{"formula": "tetragonal SnAg2F6", "sg": "P42/mnm, No. 136", "xc": "DFT (r2SCAN)", "mean ε_∞": 2.47}
{"formula": "LaBiCu2O2Se2", "sg": "P4mm", "xc": "DFT (r2SCAN)", "mean ε_∞": 10.31}
{"formula": "Cu2ZnGeSe2S2", "sg": "Pmn21", "xc": "DFT (r2SCAN)", "mean ε_∞": 8.70}
{"formula": "triclinic Pb2Se5", "sg": "P1, No. 1", "xc": "r2SCAN+rVV10 and r2SCAN", "mean ε_∞": 14.32}
{"formula": "wurtzstannite SnZnCu2S4", "measured": "SnZnCu2S4 (I-4): electronic permittivity 7 (room-temperature ellipsometry)", "xc": "DFT (r2SCAN)", "mean ε_∞": 8.80}
{"formula": "kesterite SnZnAg2Te4", "xc": "r2SCAN+rVV10 and r2SCAN", "mean ε_∞": 11.21}
{"formula": "cubic SiC2N4", "sg": "Pn-3m, No. 224", "xc": "DFT (r2SCAN)", "mean ε_∞": 2.47}
{"formula": "Ga8SbAs7", "sg": "F-43m", "xc": "DFT (r2SCAN)", "mean ε_∞": 12.45}
{"formula": "cubic Ge3P4", "sg": "P-43m, No. 215", "xc": "DFT (r2SCAN)", "mean ε_∞": 14.06}
{"formula": "beta-SnLi2O3", "xc": "DFT (r2SCAN)", "mean ε_∞": 3.40, "⟨ε_static⟩": 17.5, "mean energy ⟨ħω⟩ of the polar phonon modes [meV]": 70, "mean phonon energy [meV]": 44}
{"formula": "tetragonal Pt4SeS3", "sg": "P-4m2, No. 115", "xc": "DFT (r2SCAN)", "mean ε_∞": 13.19}
{"formula": "orthorhombic In5As3Se3", "sg": "Pmm2, No. 25", "xc": "r2SCAN+rVV10 and r2SCAN", "mean ε_∞": 9.13}